1. SmRu$_3$Si$_2$ (samarium ruthenium silicide) [P6/mmm, No. 191]: GGA-PBEsol formation energy -0.58 eV per atom
2. Li$_2$TiWO$_6$ (lithium titanium tungsten oxide) [R3, No. 146], under 9 GPa pressure: GGA-PBEsol lattice constant a 4.976 Å, lattice constant c 13.46 Å, density 5.895 g/cm³, mean distance to the nearest neighbour 1.868 Å, shortest distance from Li to its first shell of neighbours 1.997 Å, longest distance from Li to its first shell of neighbours 2.133 Å
3. W2GeSi3 [Cmmm]: r²SCAN volume 13.8 Å³ per atom
4. MoSTe [P-3m1], +0.8% biaxial strain in the (0001) plane: LDA volume 20.9 Å³ per atom
5. KNbO$_3$ (potassium niobium oxide) [P4mm, No. 99], [110] axis strained uniaxially by -2.25%: r²SCAN+D3(BJ)-ATM (remark: doubtful) electron effective mass 0.43 electron masses
6. α-Fe$_2$O$_3$ [R$\bar{3}$c, No. 167]: GGA-PBEsol magnetic moment 0.00 μB per atom; vs experiment: saturation moment per atom = 0.002 μB (α (hematite), in a saturating field, along perpendicular to [111], weak ferromagnetic moment of canted antiferromagnet)
7. LaMn$_2$SbBi [P3m1, No. 156]: MACE-MPA-0 (machine-learned potential) volume 27.2 Å³ per atom
8. β1-NiZn, [110] axis strained uniaxially by -1%: WC calculated band gap 0.00 eV
9. Sn$_2$PtS$_4$Se$_2$, two-dimensional (2D) nanosheet, ε$_{biax}$ = -0.8% in plane: GGA-PBEsol energy relative to the unstrained cell 1.435 meV/atom, mean in-plane stress, positive in tension -0.751 N/m
10. NbZr2TiO8 [P-4m2]: GGA-PBEsol magnetic moment 0.03 μB per atom
11. Cd$_3$SeTe$_2$ [I$\bar{4}$m2, No. 119], under 4.5 GPa pressure: GGA-PBEsol calculated smallest direct gap 0.672 eV
12. half-Heusler NbFeSb: BLYP Poisson's ratio (Hill average) 0.299, longitudinal speed of sound in a polycrystal 5.395 km/s, transverse speed of sound in a polycrystal 2.889 km/s, elastic Debye temperature 363.6 K; vs experiment: Debye temperature = 375 K (polycrystal, calorimetric, C/T vs T² fit below 11 K)
13. BaCaHf$_2$O$_6$ (barium calcium hafnium oxide) [P4/mmm, No. 123]: SevenNet-0 (machine-learned potential) volume 14.3 Å³ per atom
14. Ti-Zn compound TiZn [P$\bar{6}$m2, No. 187]: PW91 (remark: doubtful: it includes the strain energy of another functional's geometry) formation energy -0.01 eV per atom
15. LiNbO3-type MnSnO$_3$, biaxially strained by +2% in the (0001) plane: SevenNet-l3i5 (machine-learned potential) volume 12.6 Å³ per atom; vs experiment: unstrained MnSnO3 (R-3): volume = 12.02 Å³/atom (diffraction)
16. thortveitite-type Mn$_2$V$_2$O$_7$, [100] axis strained uniaxially by +3%: r²SCAN magnetic moment 0.91 μB per atom
17. TiWAs2 [Imm2], -1% biaxial strain in the (010) plane: GGA-PBEsol longest distance from As to its first shell of neighbours 2.572 Å, strain normal to the (010) plane 1.048 %
18. CrFeZnIn [P4mm], on the lattice of CrFeZnAl: GGA-PBE magnetic moment 1.15 μB per atom
19. TiSiC2 [P63mc]: optB88-vdW (remark: doubtful) hole mass (harmonic mean over directions) 1.599 m_e
20. TiHfCN [P4/mmm, No. 123], biaxially strained by +1% in the (001) plane: PET-OMat-S (machine-learned potential) energy relative to the unstrained cell 3.622 meV/atom, mean in-plane stress, positive in tension 5.087 GPa
21. ScBi$_2$BO$_6$ [R3, No. 146]: LAK electron effective mass 1.02 electron masses
22. MnNi$_2$Ge$_2$ (manganese nickel germanide) [Cmcm, No. 63], biaxially strained by -2% in the (100) plane: LDA (remark: doubtful) volume 12.4 Å³ per atom
23. monoclinic ZrO2 [P21/c], -1.5% biaxial strain in the (001) plane: PET-MAD-S 1.6+D3(BJ) (machine-learned potential) volume 11.5 Å³ per atom; vs experiment: unstrained ZrO2 (P21/c): volume = 11.70 Å³/atom (diffraction)
24. ordered Ta$_{1.5}$Nb$_{0.5}$O$_5$ [Pmm2, No. 25], biaxially strained by +2% in the (100) plane, cell otherwise fixed: GGA-PBEsol hole mass (harmonic mean over directions) 1.819 m_e, energy relative to the unstrained cell 15.57 meV/atom, mean in-plane stress, positive in tension 9.435 GPa
25. Ni-Cu-Sn compound Ni$_4$CuSn$_5$ [P4/m, No. 83]: r²SCAN density of states within about 0.2 eV of the Fermi level 0.499 states/eV per atom
26. SrCu2O2 [I41/amd]: rigid-ion Morse (force field) (remark: doubtful: it relaxed to a cell whose proportions differ from the given one's by over 8%) volume 13.7 Å³ per atom
27. CdMgSSe [Pmm2, No. 25]: r²SCAN lattice constant a 4.175 Å, lattice constant b 4.194 Å, lattice constant c 5.871 Å, density 4.003 g/cm³, mean distance to the nearest neighbour 2.515 Å
28. BaHfSb2S2 [P4mm]: r²SCAN calculated band gap 0.00 eV
29. Pb$_2$ZrTiO$_6$ (lead zirconium titanium oxide) [R3m, No. 160], [0001] axis strained uniaxially by -3%: GGA-PBEsol volume 13.1 Å³ per atom
30. TiN (titanium nitride), [001] axis strained uniaxially by +1%: GGA-PBEsol volume 9.4 Å³ per atom; vs experiment: unstrained TiN (Fm-3m): volume = 9.49 Å³/atom (diffraction)
31. cubic SrTiO$_3$, [001] axis strained uniaxially by -1%: vdW-DF volume 12.5 Å³ per atom; vs experiment: unstrained SrTiO3 (Pm-3m): volume = 11.91 Å³/atom (diffraction)
32. YScGa$_2$N$_4$ (yttrium scandium gallium nitride) [P4/mmm, No. 123]: GGA-PBEsol density 5.953 g/cm³, mean distance to the nearest neighbour 2.177 Å, lattice constant a 3.198 Å, lattice constant c 8.983 Å, mean distance from the Ga site to its 6 nearest neighbours 2.256 Å